Simulation summary

Ta5MoCN5 (space group P3m1) by GGA-PBEsol -> bulk resistivity at room temperature 40.3 uOhm cm
orthorhombic Sc2AgZn (space group No. 63) by GGA-PBEsol -> bulk resistivity at room temperature 38.4 uOhm cm
C54 TiSi2 (space group Fddd), +1.6% biaxial strain in the (100) plane, other dimensions held by GGA-PBEsol -> bulk resistivity at room temperature 12.3 uOhm cm; vs observed: unstrained TiSi2 (C54, Fddd): resistivity = 15 μΩ cm
orthorhombic AgCuSb2 (space group No. 38) by r²SCAN -> bulk resistivity at room temperature 20.8 uOhm cm
hexagonal ScZrCu2Ga2 (space group No. 187), on the lattice of YZrCu2Ga2 by GGA-PBEsol -> bulk resistivity at room temperature 104.9 uOhm cm
tetragonal Hf3TiCN3 (space group No. 123), on the lattice of Hf3ZrCN3 by GGA-PBEsol -> bulk resistivity at room temperature 21.3 uOhm cm
ScTi2Al4 (space group I4/mmm) by r²SCAN -> bulk resistivity at room temperature 28.8 uOhm cm
tetragonal Mg2YSnN (space group No. 123) by GGA-PBEsol (remark: doubtful) -> bulk resistivity at room temperature 39.8 uOhm cm
rhombohedral NiAl4 (space group No. 166) by GGA-PBEsol -> bulk resistivity at room temperature 6.1 uOhm cm
Al4N3P (space group P3m1) by GGA-PBEsol (remark: doubtful) -> bulk resistivity at room temperature 49.4 uOhm cm
tetragonal zirconium diantimonide (ZrSb2) (space group No. 129) by GGA-PBEsol -> bulk resistivity at room temperature 36.1 uOhm cm
tetragonal WRuIr2 (space group No. 123) by GGA-PBEsol -> bulk resistivity at room temperature 10.8 uOhm cm
tetragonal IrCu2Zn (space group No. 139), on the lattice of IrRh2Zn by r²SCAN -> bulk resistivity at room temperature 15.4 uOhm cm
hexagonal Pd5In (space group No. 187), on the lattice of Ag5In by GGA-PBEsol -> bulk resistivity at room temperature 42.8 uOhm cm
orthorhombic TaZr2MoP4 (space group No. 25), on the lattice of TaNb2MoP4 by GGA-PBEsol -> bulk resistivity at room temperature 89.3 uOhm cm
NaCl-type hafnium carbide by r²SCAN -> bulk resistivity at room temperature 13.3 uOhm cm; vs observed: resistivity = 37 μΩ cm (cubic (A1))
trigonal Ti3CN2 (space group No. 164) by GGA-PBEsol -> bulk resistivity at room temperature 14.9 uOhm cm
Zr4Mo (space group C2/m), on the lattice of Ta4Mo by GGA-PBEsol -> bulk resistivity at room temperature 45.5 uOhm cm
Ti2NP (space group R3m), on the lattice of Ti2NAs by r²SCAN (remark: doubtful) -> bulk resistivity at room temperature 30.7 uOhm cm
orthorhombic ZrPdAl2 (space group No. 63) by GGA-PBEsol -> bulk resistivity at room temperature 25.0 uOhm cm
tetragonal TaPd2In (space group No. 123) by GGA-PBEsol -> bulk resistivity at room temperature 19.1 uOhm cm
hexagonal HfMoNi6 (space group No. 187) by GGA-PBEsol -> bulk resistivity at room temperature 28.5 uOhm cm
cubic IrGe2 (space group No. 225) by GGA-PBEsol -> bulk resistivity at room temperature 20.8 uOhm cm
hexagonal Zr2Mo3N5 (space group No. 187) by GGA-PBEsol -> bulk resistivity at room temperature 42.6 uOhm cm
PtCoO2 delafossite, +1.5% shear strain between [1-100] and [11-20] by r²SCAN -> bulk resistivity at room temperature 3.5 uOhm cm; vs observed: unstrained PtCoO2 (R-3m): resistivity = 1.82 μΩ cm (in the basal plane, 295 K, ion-beam-patterned bars)
TiNb2AlC2 (space group P63/mmc) by r²SCAN -> bulk resistivity at room temperature 20.9 uOhm cm
hexagonal HfTiCN (space group No. 187) by GGA-PBEsol -> bulk resistivity at room temperature 31.6 uOhm cm
MgLaScIn (space group F-43m) by r²SCAN -> bulk resistivity at room temperature 60.2 uOhm cm
ScBC (space group P63/mmc) by r²SCAN -> bulk resistivity at room temperature 6.5 uOhm cm
hexagonal TaTi3C2N2 (space group No. 187) by GGA-PBEsol -> bulk resistivity at room temperature 31.9 uOhm cm
tetragonal BaCd2AgSi (space group No. 107) by r²SCAN -> bulk resistivity at room temperature 20.5 uOhm cm
cubic MgLaCuGa (space group No. 216) by GGA-PBEsol -> bulk resistivity at room temperature 25.5 uOhm cm